compound; space group; system; theory; remark; result; measured
monoclinic bismuth indium oxide (BiInO4); P2/c, No. 13; -; r2SCAN+rVV10; -; energy of formation -1.37 eV/atom; -
monoclinic Ga3AsTe2Se; Cm, No. 8; Fe-on-Ga substitution (FeGa); r2SCAN+rVV10, against HSE06's band edges; -; "defect's acceptor level, above the valence-band top 0.64 eV; defect's deepest level, from the nearer band edge 0.64 eV"; -
orthorhombic Mn5GeSi2(100) slab; Amm2, No. 38; -; r2SCAN+rVV10; -; surface energy 1.80 J/m2; -
rhombohedral CdInPS(01-18) slab; R3m, No. 160; -; band alignment in G0W0 (on r2SCAN's bands); -; "ionisation energy by G0W0 at the most stable face 6.36 eV; electron affinity by G0W0 4.66 eV"; -
monoclinic bismuth zirconium oxide (BiZrO4); P2/c, No. 13; -; DFT (r2SCAN); -; "shear modulus 54 GPa; Young's modulus 144 GPa"; -
orthorhombic Te2SeO7(010) slab; Pmn2_1, No. 31; -; band alignment (HSE06, as a correction to r2SCAN+rVV10); -; "limiting barrier from rutile TiO2 by HSE06 0.58 eV; barrier for holes from rutile TiO2 by HSE06 0.64 eV; barrier for electrons from rutile TiO2 by HSE06 at the most stable face 0.58 eV"; -
rhombohedral TbHf2Co9 intermetallic; R-3m, No. 166; -; DFT (r2SCAN); 4f moments left out; "largest atomic moment 1.78 μB; magnetisation 0.83 T; size of the spin polarisation at Fermi level 57 %; lead of parallel spins over the best other order 57 meV per magnetic atom"; -
inverse Heusler Fe2CoAl; -; -; DFT (r2SCAN); -; net moment 1.54 μB/atom; -
monoclinic bismuth gallium vanadium oxide (Bi7GaV24O72); C2, No. 5; without spin polarization; DFT (r2SCAN); -; volume 14.9 Å³/atom; -
Sr2GdOsO6; C2/m; -; DFT (r2SCAN); -; energy of formation -2.70 eV/atom; -
tetragonal Hf4Ni15Al intermetallic; P4/mmm, No. 123; -; r2SCAN+rVV10; -; "elongation of the equilibrium shape 1; flatness of the equilibrium shape 1; mean surface energy of the equilibrium shape 2.75 J/m²; formation energy of a 5 nm particle -0.211 eV per atom; sphericity of the equilibrium shape 0.94"; -
Hg2GeSe4; I-4; -; DFT (r2SCAN); -; "shear modulus 17 GPa; Young's modulus 44 GPa"; -
tetragonal Zn2TeSe; I-42d, No. 122; -; r2SCAN+rVV10; -; "density 5.57 g/cm³; energy above competing phases 14 meV/atom; cohesive energy 2.81 eV/atom"; -
tetragonal cadmium manganese indium telluride (Cd4MnIn2Te8); I-4m2, No. 119; -; hybrid DFT (HSE06); -; calculated band gap 1.59 eV; -
orthorhombic hafnium mercury nitride (Hf2HgN); Cmcm, No. 63; -; DFT (r2SCAN); -; "density 14.60 g/cm³; energy above competing phases 30 meV/atom; cohesive energy 5.54 eV/atom; states at Fermi level 0.39 per eV per atom"; -
double perovskite Ba2YIrO6; -; species: H2; DFT (r2SCAN); -; "energy given off on taking up H2 1.82 eV per molecule; mass that the first step takes up as H2 0.77 %"; -
hexagonal LiPt intermetallic; P-6m2, No. 187; -; DFT (r2SCAN); -; volume 13.6 Å³/atom; volume 13.62 Å³/atom (diffraction)
rhombohedral Zr3NbC2N2(01-18) slab; R-3m, No. 166; -; DFT (r2SCAN); -; surface energy 1.61 J/m2; -
hexagonal titanium iron germanide (TiFeGe); P-62m, No. 189; -; DFT (r2SCAN); -; energy of the cheapest swap of two unlike atoms 1.80 eV; -
Y5Sb3; P63/mcm; (0001) surface; DFT (PBEsol); -; work function 2.61 eV; -
tetragonal BiAsO4; I4_1/a, No. 88; -; hybrid DFT (HSE06); -; "calculated least direct gap 4.58 eV; calculated band gap with spin-orbit coupling 3.86 eV; density 7.62 g/cm³; energy above competing phases 17 meV/atom"; density 7.64 g/cm³ (tetrarooseveltite, scheelite type, from X-ray cell)
CaCu12; I4/mmm; -; DFT (r2SCAN); -; volume 13.0 Å³/atom; -
orthorhombic Sr3Zn4Ga4 intermetallic; Immm, No. 71; -; DFT (r2SCAN); -; volume 22.8 Å³/atom; -
tetragonal Hf4ZnIn10Al intermetallic; P4mm, No. 99; -; r2SCAN+rVV10; -; net moment 0.00 μB/atom; -
NiInSb; F-43m; -; r2SCAN+rVV10; -; "density 8.26 g/cm³; energy above competing phases 48 meV/atom; cohesive energy 3.64 eV/atom; states at Fermi level 0.34 per eV per atom"; -
rhombohedral cadmium aluminum sulfide (Cd2Al2S5); R3m, No. 160; -; hybrid DFT (HSE06); -; calculated band gap 2.12 eV; -
Mg3SeS2; P-3m1; (01-11) surface; DFT (r2SCAN); -; surface energy 0.61 J/m2; -
orthorhombic SrAuCd intermetallic; Pnma, No. 62; (101) surface; DFT (r2SCAN); -; surface energy 0.64 J/m2; -
AgBiW2O8; C2/m; -; DFT (r2SCAN); -; energy of formation -1.89 eV/atom; -
orthorhombic yttrium cobalt silicide (Y20CoSi11); Amm2, No. 38; -; DFT (r2SCAN); -; "largest atomic moment 1.59 μB; magnetisation 0.00 T; size of the spin polarisation at Fermi level 0.00 %; lead of parallel spins over the best other order -8 meV per magnetic atom"; -
rhombohedral CrSiS3; R-3, No. 148; -; r2SCAN+rVV10; -; "density 3.10 g/cm³; energy above competing phases 25 meV/atom; cohesive energy 4.40 eV/atom"; -
tetragonal Nb8Rh23Ir intermetallic; P4/mmm, No. 123; -; DFT (r2SCAN); -; bulk modulus 277 GPa; -